crystal, space group, system, theory, remark, result, experimental value
Na2AcLuS4, P2/m, -, rMS-RPBEl, -, theoretical lowest direct bandgap 2.876 eV, -
AgAuSn, R-3m, -, WC, doubtful: it includes the strain energy of another functional's geometry, formation energy per atom -0.07 eV per atom, -
SrC6, R-3m, -, PBEsol, -, electronic DOS in a window of about ±0.2 eV centered on the Fermi energy 0.229 states/eV per atom; Voigt–Reuss–Hill shear modulus 96.77 GPa; E_Hill 238.7 GPa; elastic tensor component C11 687.4 GPa; elastic tensor component C12 94.52 GPa; elastic tensor component C13 30.47 GPa, -
scheelite-type barium molybdate, I41/a, ε_biax = -1.5% in the (001) plane, vdW-DF, -, volume 17.7 A^3/atom, "unstrained BaMoO4 (I41/a): volume = 16.67 Å³/atom (298 K, diffraction)"
rhombohedral silver antimony telluride, -, -, LDA, -, electronic DOS in a window of about ±0.2 eV centered on the Fermi energy 0.261 states/eV per atom; average Fermi velocity 7.513 10⁵ m/s, -
PtNb4, Fmmm, -, HSE06, -, formation energy per atom -0.27 eV per atom, -
ZrRuC, P-62m, -, PET-OMAD-S (machine-learned potential), -, elastic tensor component C44 158.8 GPa; Poisson's ratio νH in the Hill approximation 0.259; longitudinal sound velocity vl (polycrystalline) 7.007 km/s; transverse wave speed cT in a polycrystalline solid 3.996 km/s; θD from elastic constants 571.7 K, -
VNaOCl4, C2, -, LDA+U, -, theoretical lowest direct bandgap 1.542 eV, -
Cr2W, Fd-3m, -, LDA, -, volume 12.4 A^3/atom, -
AlNaAsH, P63mc, at 6 GPa, HLE16, -, theoretical band-gap energy 2.83 eV, -
Au3BaSi, I4mm, -, PBEsol, -, volume 21.8 A^3/atom, -
ZnAgPdSc, Imm2, -, HSE12s, -, theoretical band-gap energy 0.00 eV, -